- 1T-cobalt ditelluride: SevenNet-l3i5 (machine-learned potential) (remark: doubtful: it includes the strain energy of another functional's geometry) energy per atom referenced to the Pnnm structure -21.84 meV per atom
- YScInN3 (P3m1): DFT (r2SCAN) (remark: without LO-TO splitting) ω_max(Γ) 604 cm^-1
- Ga5Al3Se6S2 (P3m1, trigonal), -1% biaxial strain in the (0001) plane: PBE+D3(BJ) average electron effective mass 0.63 mₑ
- La2FeAlO6 (P4/mmm, tetragonal), at 5 GPa: DFT-PBE cell parameter a 3.791 Å, unit-cell parameter c 7.644 Å, mass density 6.903 g/cm^3, mean nearest-neighbour distance 2.047 Å
- Ti3GeO8 (Cm, monoclinic): optB88-vdW average volume per atom 12.0 Å³ per atom
- Li4NbO4 (I4/m, tetragonal): DFT-PBE ΔH_f -2.19 eV per atom
- Cu2NiPb (Fm-3m, cubic): DFT-PBEsol lowest optical phonon frequency at Γ (imaginary shown as negative) 113.0 cm^-1
- DyFePt4 (P-6m2, hexagonal): PET-OMat-S (machine-learned potential) B_0 163 GPa
- Fe2AuGa (P4/mmm, tetragonal): DFT-PBEsol mass density 11.56 g/cm^3, mean nearest-neighbour distance 2.608 Å, cell parameter a 2.730 Å, unit-cell parameter c 7.288 Å, average nearest-neighbor distance at the 13-coordinate Fe site 2.735 Å
- Ca2MnNiO6 (P4/mmm, tetragonal): DFT-PBEsol average volume per atom 10.2 Å³ per atom
- LiCrOS (P3m1, trigonal): hybrid DFT (HSE06) (remark: not the ground state) computed band gap E_g 2.43 eV
- GeTiO4 (P21/c, monoclinic), on the lattice of GeSiO4: revPBE computed lowest direct bandgap 2.080 eV
- ZnHgSSe (P3m1, trigonal), at 1.5 GPa: DFT (r2SCAN) cell parameter a 4.052 Å, unit-cell parameter c 6.697 Å, mass density 6.575 g/cm^3, mean nearest-neighbour distance 2.405 Å, shortest bond length from Hg to its first coordination sphere 2.542 Å, maximum distance from Hg to its first-shell neighbors 2.620 Å
- PtZrTiS6, isolated sheet, +1.5% biaxial strain in its plane: DFT-PBE average electron effective mass 1.17 mₑ
- natrite (sodium carbonate): revPBE+D3(BJ) computed band gap E_g 4.48 eV
- BaSrHf2O6 (P4/mmm), -1.5% biaxial strain in the (001) plane: r2SCAN+rVV10 E(ε) − E(0) 8.980 meV per atom, average in-plane normal stress (+ tensile, − compressive) -6.838 GPa
- HfMoO5 (Pmn21), +1.2% uniaxial strain along [010]: HSE06@PBE computed lowest direct bandgap 2.406 eV
- ZrS2 (P-3m1): PBE+D3(BJ) mass density 3.947 g/cm^3, mean nearest-neighbour distance 2.557 Å, cell parameter a 3.634 Å, unit-cell parameter c 5.717 Å, average nearest-neighbor distance at the 3-coordinate S site 2.557 Å [experiment: density 3.82 g/cm³ (pycnometry), a = 3.68, c = 5.85 Å (CdI2 type)]
- cristobalite-like germanium diselenide (I-42d, tetragonal), -2.4% uniaxial strain along [100], other dimensions held: DFT-PBEsol mean nearest-neighbour distance 2.373 Å, shortest bond length from Ge to its first coordination sphere 2.371 Å, maximum distance from Ge to its first-shell neighbors 2.376 Å
- Ti3VO8 (Cmmm, orthorhombic): TPSS maximum atom-resolved spin moment 0.877 μ_B
- VSi5C6 (P-4m2, tetragonal), +2.25% uniaxial strain along [001], other dimensions held: DFT (r2SCAN) density of states N(E) averaged over approximately E_F ± 0.4 eV 0.210 states/eV per atom
- B82 Ni2In, at 10 GPa: revPBE average volume per atom 13.8 Å³ per atom [experiment: Ni2In (P63/mmc) at ambient pressure: volume 12.97 Å³/atom (diffraction)]
- Ge3Si3N8 (Pm), -0.75% biaxial strain in the (001) plane: DFT (r2SCAN) maximum distance from Si to its first-shell neighbors 1.770 Å, ε_⊥ (normal to the (001) plane) 0.567 %
- RbLaAsCl (R3m, rhombohedral): DFT-PBEsol cell parameter a 4.432 Å, unit-cell parameter c 23.12 Å, mass density 4.240 g/cm^3, mean nearest-neighbour distance 3.085 Å, shortest bond length from As to its first coordination sphere 2.890 Å, maximum distance from As to its first-shell neighbors 2.890 Å